First-principles data

Co1 Ni3 Pt12 in P4/mmm (cell parameters taken from CoPt₁₂Pd₃) was studied in SOGGA, where its density of states within about 0.4 eV of the Fermi level equals 1.482 states/eV per atom, its spin polarisation near the Fermi level equals -32.12 % and its largest spin moment on one atom equals 2.045 μB.

Cu1 Fe3 Pt4 in P4/mmm was studied in SevenNet-l3i5 (machine-learned potential), where its shear modulus (Hill average) equals 50.01 GPa, its Young's modulus (Hill average) equals 139.4 GPa, its elastic constant C11 equals 325.0 GPa, its elastic constant C12 equals 136.3 GPa, its elastic constant C13 equals 184.8 GPa and its elastic constant C33 equals 310.1 GPa.

MAX-phase Ti₂GaN (uniaxially strained by +0.8% along [1-100]) was studied in AM05, where its density of states within about 0.2 eV of the Fermi level equals 0.415 states/eV per atom.

Hg4P2BrCl in I-4 was studied in r2SCAN, where its density equals 6.791 g/cm³, its mean distance to the nearest neighbour equals 2.578 Å, its lattice constant a equals 6.084 Å, its lattice constant c equals 12.94 Å and its mean distance from the Hg site to its 2 nearest neighbours equals 2.428 Å.

Al3 Co2 W3 in P-62m was studied in optB88-vdW, where its energy of formation equals -0.02 eV per atom.

Y3Co in Cmcm (at 6 GPa) was studied in SG4, where its volume equals 22.7 Å³ per atom.

Er1 S2 Tl1 in P6₃/mmc was studied in PET-OMat-S (machine-learned potential), where its elastic constant C44 equals 19.72 GPa, its Poisson's ratio (Hill average) equals 0.278, its longitudinal speed of sound in a polycrystal equals 3.358 km/s, its transverse speed of sound in a polycrystal equals 1.861 km/s and its elastic Debye temperature equals 208.4 K.

Within HSE06, Cd1 Co1 F5 in Immm (AFM, alternating (001) planes) is found to have a density of 4.384 g/cm³ and a mean distance to the nearest neighbour of 1.931 Å.

Within PBEsol, Sn3Si4C3 in R3m (remark: doubtful) is found to have a density of states within about 0.2 eV of the Fermi level of 0.228 states/eV per atom.

Within r²SCAN+rVV10, Cl1 Rh1 Te1 in C2/m (remark: doubtful) is found to have a mean electron mass of 0.47 electron masses.

Within OFR2, Cu5 V1 in Cmmm is found to have a density of states within about 0.2 eV of the Fermi level of 0.629 states/eV per atom, a spin polarisation near the Fermi level of 25.77 % and a largest spin moment on one atom of 1.792 μB.

Within HSE06, In6 Mg2 N1 in Fm-3m (remark: without LO-TO splitting) is found to have a top optical phonon of 168 cm⁻¹.

Within r2SCAN, Ni3 Pt2 Rh1 in P3m1 is found to have a net moment of 0.63 μB per atom.

Ba1 Pd1 S2 in Cmcm (-3% biaxial strain parallel to (001)) was studied in PBEsol, where its volume equals 23.7 Å³ per atom.

Within Stillinger-Weber (force field), Hg1 S7 Zn6 in R3m is found to have a shear modulus (Hill average) of 22.01 GPa, a Young's modulus (Hill average) of 60.26 GPa, an elastic constant C11 of 102.8 GPa, an elastic constant C12 of 58.15 GPa, an elastic constant C13 of 62.78 GPa and an elastic constant C33 of 119.2 GPa.

Within HSE06, TlSe-type InGaSe2 in I4/mcm (+3.6% biaxial strain in the (001) plane) is found to have a calculated band gap of 0.34 eV.

Within LDA+U, Cr1 Mo1 O3 in R-3c is found to have a density of states within about 0.2 eV of the Fermi level of 0.251 states/eV per atom, a spin polarisation near the Fermi level of 100 % and a largest spin moment on one atom of 3.546 μB.

Within SCAN, Al1 As1 In1 Sb1 in P3m1 (remark: doubtful: the gap is so narrow that the bands may be inverted) is found to have a mean electron mass of 0.04 electron masses.

Within revTPSS, Cr1 Ir2 Rh1 in P4/mmm is found to have a calculated band gap of 0.00 eV.

Au3 Ga1 Mn1 in P2₁/m (AFM, alternating (010) planes) was studied in PBEsol, where its net moment equals 0.00 μB per atom.

N2 Rb1 V1 in Fd-3m (cell parameters taken from CsVN₂) was studied in r2SCAN (remark: doubtful), where its hole mass (harmonic mean over directions) equals 0.289 m_e.

Within PBEsol, hcp elemental tantalum is found to have a volume of 18.1 Å³ per atom. In the lab, Ta (P-421m) shows a volume of 18.34 Å³/atom (diffraction).

Ga2 Ir2 Mg1 in P4/mbm was studied in rMS-RPBEl, where its volume equals 15.1 Å³ per atom.

Li2 S4 W1 in I-42m was studied in LDA, where its calculated smallest direct gap equals 1.978 eV.